DFT results

When Ga2S3 (Cc) is measured, the volume is 21.34 Å³/atom (294 K, diffraction). At the PET-OMAD-S (machine-learned potential) level, alpha′-digallium trisulfide in Cc shows a mean atomic volume of 21 Å³/atom. According to SevenNet-l3i5 (machine-learned potential), Co1 Hf1 Ni1 Si2 in I4̄m2 has a mean atomic volume of 14 Å³/atom.